Simulation summary

We ran PBE on anti-rutile Ti2N and found that its electronic density of states near the Fermi level (within about 0.2 eV) is 0.492 states/eV per atom.

We ran PBE+D3 on the neutral Cd vacancy (V_{Cd}) in Cd1 Mg1 O3 Zn1 (P3m1, no. 156) (24-atom supercell) and found that its total magnetic moment per cell is 2 μB and its max. atomic spin moment ms is 0.260 μB.

When the (001) surface of TiO2 (P42/mnm) is measured, the ionisation energy is 7.36 eV (single crystal, (001) face, photoelectron spectroscopy). When the (001) surface of rutile TiO2 (P42/mnm) (7.4 Å film) is calculated with PBEsol, the ionization energy is 5.7 eV.

Experiment gives bulk In2S3 (β, I41/amd) a band gap of 2.0 eV. When the (10-11) surface of In2S3 (R-3c) (11.0 Å film) is calculated with HSE06@PBE, the calculated band gap is 1.7 eV.

When a neutral Bi vacancy in Bi2O2Se (I4/mmm) (25-atom cell) is calculated with PBEsol, the average outward displacement of the defect's nearest neighbors is 0.150 Å and the maximum host-atom displacement Δr_max is 0.151 Å.

When a sheet of Cr1 I3 is calculated with WC, the magnetic moment per atom is 0.8 μB/atom.

When Cd2PI (P3m1) is calculated with PET-OMAD-S+D3(BJ) (machine-learned potential), the C11 is 74.13 GPa, the C12 is 43.98 GPa, the C13 is 12.36 GPa, the C33 is 56.09 GPa and the C44 is -4.08 GPa.

We ran PBE+D3(BJ) on the neutral Zn vacancy (V_{Zn}) in zinc-blende ZnS (F-43m, no. 216) (32-atom supercell) (remark: doubtful: the moment doesn't fit the electron count, so bands are partly filled on this k-mesh) and found that its total magnetic moment per cell is 0.888 μB and its max. atomic spin moment ms is 0.086 μB.